At the r²SCAN level, BaAl$_3$Si (space group I4mm) (on the lattice of BaGa3Si) shows a DOS within ~0.2 eV of E$_F$ of 0.244 states/eV per atom, a directionally averaged bare plasma frequency of 4.392 eV, a bare in-plane plasma frequency ω$_p$,ab of 5.109 eV, a free-carrier plasma energy in the c direction of 2.384 eV, a ρ$_{0λ}$ averaged over transport directions of 21.98 10⁻¹⁶ Ω m² and a basal-plane ρλ of 17.05 10⁻¹⁶ Ω m².
According to LDA, CsRbCaBr$_4$ (space group I4mm) has an enthalpy of formation of -2.25 eV per atom.
According to r²SCAN, Zn$_3$In$_2$O$_6$ (space group R3m) (+3% biaxial strain in the (0001) plane) has a mean atomic volume of 13.1 Å3/atom.
According to HSE06, ordered PbSnS$_{1.5}$Te$_{0.5}$ (space group Pmmm) has a mean atomic volume of 27.6 Å3/atom.
At the PBEsol level, Sr$_2$MnSnO$_6$ (space group I4/m) (+2.4% biaxial strain in the (001) plane) shows a maximum local spin moment of 2.503 Bohr magnetons, a strain energy of 12.49 meV/atom and a ⟨σ$_∥$⟩ (tension positive) of 6.741 GPa.
When MgSe (zinc blende, F-43m) is measured, the band gap is 4.05 eV (300 K). According to HSE06, magnesium selenide (space group R3m) has a calculated bandgap of 3.61 eV.
Measurements on unstrained MoO3 (Pnma) find a highest zone-centre phonon of 996 cm⁻¹ (298 K, b_u Mo-O1 stretch, infrared spectroscopy). At the r²SCAN level, beta′-molybdenum(VI) oxide (space group P2$_1$/c) (+2.25% shear strain between [010] and [001]) (remark: without LO-TO splitting) shows an ω$_{max}$(Γ) of 1028 cm⁻¹.
Experiment gives unstrained KTaO3 (Pm-3m) a smallest direct gap of 4.15 eV (295 K, spectroscopic ellipsometry). According to LDA, cubic KTO (+2.4% uniaxial strain along [001], other dimensions held) has a calculated direct band gap of 2.627 eV.
According to HSE06, α-titanium (space group P6$_3$/mmc) (+2% uniaxial strain along [0001]) has a DOS within ~0.2 eV of E$_F$ of 0.574 states/eV per atom, an average electron speed at the Fermi level of 4.135 10⁵ m/s, a strain energy of 4.662 meV/atom and a longitudinal stress in uniaxial tension (+) or compression (−) of 4.352 GPa.
According to PET-OMat-S (machine-learned potential), Ni$_4$AgAl$_5$ (space group P4/mmm) has a G$_H$ of 57.48 GPa, a Young's modulus (Voigt–Reuss–Hill average) of 151.6 GPa, a single-crystal elastic constant C11 of 188.0 GPa, a single-crystal elastic constant C12 of 116.7 GPa, a single-crystal elastic constant C13 of 120.1 GPa and a single-crystal elastic constant C33 of 167.9 GPa.
According to EV93, GeInSbSe (space group P3m1) has a calculated direct band gap of 0.631 eV.
At the SOGGA level, In2Al2N3As (space group Pm) (-3% biaxial strain in the (001) plane) shows a mean atomic volume of 14.6 Å3/atom.
At the PBEsol level, LaPdZnGe$_2$ (space group I-4m2) (+2% biaxial strain in the (110) plane) (remark: without LO-TO splitting) shows an ω$_{max}$(Γ) of 223 cm⁻¹.
According to LMBJ, MgGaTlSe2Te2 (space group C2) (remark: doubtful) has a hole effective mass (harmonic mean over directions) of 0.247 mₑ.
At the PBEsol+SOC level, Cs$_2$CaI$_4$ (space group I4/mmm) (remark: doubtful) shows a hole effective mass (harmonic mean over directions) of 2.299 mₑ.
According to OFR2, Li2SrGeS4 (space group I-42m) has an enthalpy of formation of -1.35 eV per atom.